Simulation summary

crystal & symmetry & system & functional & remark & volume [Å3/atom] & measured \\
\hline
LiCa₄B₃N₆ & Im3̄m & - & LDA & - & 12.0 & volume 12.86 Å³/atom (diffraction) \\
SrNbO₂ & R3̄m & - & r2SCAN & - & 13.2 & - \\
Mo2PtNi & P4/mmm & - & LDA & - & 13.5 & - \\
inverse spinel magnesium orthotitanate & Imma & - & PBEsol & - & 10.7 & - \\
WNbMo₆ & Amm2 & - & r2SCAN & - & 15.9 & - \\
hexagonal delafossite YCuO₂ & - & +0.5% biaxial strain in the (0001) plane & r2SCAN & - & 15.4 & - \\
δ-Al₃Ni₂ & - & -1% uniaxial strain along [11-20] & r2SCAN & - & 13.4 & - \\
In₅GaN₅As & P3m1 & - & PBEsol & - & 16.4 & - \\
TiVGaAl & Pmmm & - & PBEsol & - & 14.5 & - \\
Ti3AuN & Pm-3m & +3% biaxial strain in the (001) plane & HSE06 & - & 14.3 & - \\
ScBr2Cl & C2/m & - & HSE06+D3 & - & 30.7 & - \\
Mo₃Co₃Al₂ & R32 & at 12 GPa & PET-OMat-S (machine-learned potential) & - & 12.8 & - \\
SrCa2PbTe3Se & Pm & - & r2SCAN-L & - & 32.7 & - \\
ordered In₀.₇₅Ga₀.₂₅Te₀.₂₅Se₀.₅S₀.₂₅ & Pm & - & PET-MAD-S 1.6 (machine-learned potential) & - & 27.3 & - \\
CuAl2-type Ta₂Ni & - & -1% biaxial strain in the (100) plane & EAM (force field) & - & 15.3 & unstrained Ta2Ni (I4/mcm): volume 15.55 Å³/atom (diffraction) \\
Zr3GeSn2 & P3m1 & - & r2SCAN & - & 25.6 & - \\
HfTi₂GeO₈ & Cmmm & - & PET-OMAD-S (machine-learned potential) & - & 10.6 & - \\
Ir₂Pt & I4/mmm & - & r2SCAN+SOC & - & 14.6 & - \\
V₄SnN₂Se & P6̄m2 & - & r2SCAN & doubtful & 13.2 & - \\
Cs₂Rb₂AuI₂Cl & P2/m & - & SevenNet-l3i5+D3(BJ) (machine-learned potential) & - & 46.8 & - \\
AlB & R3m & - & PET-OMat-S (machine-learned potential) & - & 11.3 & - \\
Ca2MgGa3 & R-3m & - & vdW-DF3-opt1 & - & 21.2 & - \\
YIn₅O₉ & Cm & - & r2SCAN & - & 12.5 & - \\
TaVN₂ & Cmc2₁ & - & PBEsol & - & 9.6 & - \\
ordered Al₀.₂₅In₀.₇₅P₀.₅As₀.₂₅Sb₀.₂₅ & P1 & - & HSE06 & - & 27.0 & - \\
tetragonal silver gallium sulfide & - & - & PBEsol & - & 20.9 & volume 21.15 Å³/atom (diffraction) \\
Cd₃STe₂ & Imm2 & - & PET-OMAD-S (machine-learned potential) & - & 30.7 & - \\
Ti₃C₂N & P3̄m1 & - & PBEsol & - & 9.7 & - \\
ZrNi₂Si₂ & I4/mmm & -0.75% biaxial strain in the (110) plane & r2SCAN & - & 13.4 & unstrained ZrNi2Si2 (I4/mmm): volume 13.61 Å³/atom (diffraction) \\
Ni3S2 & R32 & - & r2SCAN & - & 13.1 & volume 13.50 Å³/atom (diffraction) \\
ordered MoSe₀.₅Te₁.₅ & Pm & - & HSE06+D3(BJ) & - & 22.4 & - \\
Cs2HgClBr3 & Immm & -0.5% biaxial strain in the (100) plane & r2SCAN+rVV10+SOC & - & 37.1 & - \\